First-principles data

With r2SCAN, we obtain for PtGaGe (space group F-43m, no. 216) a net magnetization of 0.00 μB per atom. Calculations on Co2Fe3(BO3)5 (space group C2/c) with r2SCAN+U yield a theoretical density of 4.32 g/cm3 and an energy above the lowest-energy combination of other phases of 29 meV/atom. Calculations on NbO(AsO4) (space group Pnma, no. 62) with r2SCAN yield a formation energy from the elements of -2.11 eV/atom. Calculations on KNaIn2Te4 (space group P4/mcc, no. 124) with r2SCAN+rVV10 yield a net magnetization of 0.00 μB per atom. With r2SCAN, we obtain for Ba2Si2Te (space group I-42d) a net magnetization of 0.00 μB per atom. Calculations on PaBO4 (space group I41/a) with r2SCAN yield a net magnetization of 0.00 μB per atom. With r2SCAN+U, we obtain for CaMn2O4 (space group P-6, no. 174) a theoretical density of 4.57 g/cm3 and an energy above the lowest-energy combination of other phases of 98 meV/atom. Experimentally, CaMn2O4 (marokite, Pbcm) has a density of 4.64 g/cm³ (single crystal). Calculations on LiMg3Zr4N8 (space group P-4m2, no. 115) with r2SCAN yield a bulk modulus of 185 GPa. With r2SCAN, we obtain for ScZrFe4 (space group F-43m) a net magnetization of 1.16 μB per atom. Calculations on the (01-12) surface of Ca2AlNbO6 (space group R3, no. 146) with r2SCAN yield a specific surface energy of 1.17 J m⁻². With an estimate of Ce³⁺'s light (PBEsol ΔSCF and a learned potential's force constants, scaled to measurement), we obtain for BaSrLuSi2O2S4F3 (space group P-4m2, no. 115) an est. Ce(III) 5d-to-4f transition energy in emission of 2.50 eV. With r2SCAN+rVV10, we obtain for Pb2MgCdTe2O12 (space group P-3) a bulk modulus of 118 GPa. With r2SCAN, we obtain for the (30-1) surface of high-temperature yttrium borate (space group C2/c, no. 15) a specific surface energy of 0.69 J m⁻². With r2SCAN+rVV10, we obtain for the (0001) surface of W2TeS3 (space group P63/mmc) (against: TiO2) an ionization potential (semilocal DFT) of 5.03 eV and an electron affinity Eea calculated with a semilocal XC functional of 3.97 eV. Calculations on CaAlO(BO3) (space group Ccc2) with r2SCAN yield a bulk modulus of 94 GPa. Calculations on W6TeBr3Cl7 (space group R32, no. 155) with r2SCAN+rVV10 yield a calculated E_gap of 2.53 eV.